Q: What does WC give for BaSnV2O8 [P-3m1] (remark: without LO-TO splitting)?
A: The highest-frequency Γ mode without LO–TO splitting is 968 cm^-1.

Q: What does r2SCAN give for PuRh2 [Fd-3m]?
A: The density of states N(E) averaged over approximately E_F ± 0.2 eV is 2.376 states/eV per atom, the spin polarization near the Fermi level is 83.49 % and the highest spin magnetic moment among all atomic sites is 5.286 Bohr magnetons.

Q: What does PET-MAD-S 1.6 (machine-learned potential) give for Pt2SbN3 [P21] (remark: doubtful: it relaxed to a cell whose proportions differ from the given one's by over 8%)?
A: The minimum optical phonon frequency ω_min at the Γ point (imaginary modes negative) is 46.17 cm^-1.

Task: estimate the PBEsol result for YCoGa5 [P4/mmm] (+1.5% biaxial strain in the (001) plane).
Answer: mean atomic volume 16.9 Å³/atom

Q: What does rVV10 give for octachloronaphthalene [P21/c]?
A: The calculated E_g^dir is 2.077 eV.

Q: What does OFR2 give for Ta2W3Ti2 [R-3m]?
A: The density of states N(E) averaged over approximately E_F ± 0.2 eV is 1.185 states/eV per atom.

Q: What does rev-vdW-DF2 give for FePtSe [P-3m1]?
A: The formation energy per atom is -0.03 eV per atom.

Q: What does HISS+SOC give for BiAsSe3 [R3m]?
A: The calculated VBM–CBM gap is 0.69 eV.

Q: What does PET-MAD-S 1.6 (machine-learned potential) give for SrW2Se6 [C2/m] (remark: without LO-TO splitting)?
A: The highest-frequency Γ mode without LO–TO splitting is 301 cm^-1.

Task: estimate the r2SCAN result for CdMnSe2 [Cm].
Answer: shortest Mn–neighbor distance in the first coordination shell 2.538 Å and longest center-to-vertex distance in the Mn coordination polyhedron 2.569 Å

Task: estimate the r2SCAN result for Sc4Mn2Fe2Si3Ge [Pm] (-1.5% (010) biaxial strain).
Answer: longest center-to-vertex distance in the Ge coordination polyhedron 2.787 Å and strain perpendicular to the (010) plane 1.252 %

Task: estimate the LDA result for Na2MnF6 [P-31m] (spins alternating (0001) planes) (remark: doubtful: it includes the strain energy of another functional's geometry).
Answer: energy difference ΔE with respect to the ferromagnetically initialised state 0.47 meV per Mn atom

Task: estimate the PET-OMat-S (machine-learned potential) result for LiTaPtZn [F-43m].
Answer: longitudinal sound speed in the polycrystalline material 4.444 km/s, v_t (polycrystal) 2.315 km/s and θ_D from elastic constants 314.6 K

Task: estimate the HSE06 result for magnesium tungsten oxide [I41/a].
Answer: formation energy per atom -2.34 eV per atom
In the lab, MgWO4 (P2/c) shows a formation enthalpy of -345.2 kcal/mol (298 K).

Task: estimate the PBEsol result for PbMg2Se2Te [P3m1].
Answer: mean atomic volume 24.6 Å³/atom

Q: What does r2SCAN give for BaAgBi [P63/mmc]?
A: The isotropic shear modulus μ (Hill approximation) is 24.67 GPa, the isotropic Young's modulus in the Voigt–Reuss–Hill (VRH) scheme is 60.95 GPa, the elastic stiffness c11 is 89.38 GPa, the elastic stiffness c12 is 31.54 GPa, the elastic stiffness c13 is 18.95 GPa and the elastic stiffness c33 is 48.17 GPa.

Q: What does optPBE-vdW give for Mn7In2O6 [C2/m]?
A: The calculated VBM–CBM gap is 0.00 eV.

Task: estimate the PBEsol result for Co4Pd3Ni3 [P3m1].
Answer: minimum optical phonon frequency ω_min at the Γ point (imaginary modes negative) 37.48 cm^-1

Task: estimate the r2SCAN result for Li2SnGeSe4 [I-42m].
Answer: minimum optical phonon frequency ω_min at the Γ point (imaginary modes negative) -81.32 cm^-1

Q: What does r2SCAN give for InGa2BAs4 [P-4m2]?
A: The harmonic mean of the directional hole effective masses is 0.113 mₑ.

Task: estimate the r2SCAN result for Ti3WRu3Co [P4mm].
Answer: magnetization M 0.26 Bohr magnetons per atom

Q: What does AM05 give for delta-AuSn [P63/mmc] (+0.75% uniaxial strain along [0001])?
A: The mean atomic volume is 22.9 Å³/atom.
In the lab, unstrained AuSn (P63/mmc) shows a volume of 22.35 Å³/atom (diffraction).

Q: What does vdW-DF-C09 give for Sc5Rh4Cu [P4/mmm] (under +1.5% shear between [100] and [001])?
A: The density of states N(E) averaged over approximately E_F ± 0.2 eV is 0.440 states/eV per atom.

Q: What does HSE06 give for NbCu3 [Fm-3m] (remark: doubtful: it includes the strain energy of another functional's geometry)?
A: The formation energy per atom is 0.15 eV per atom.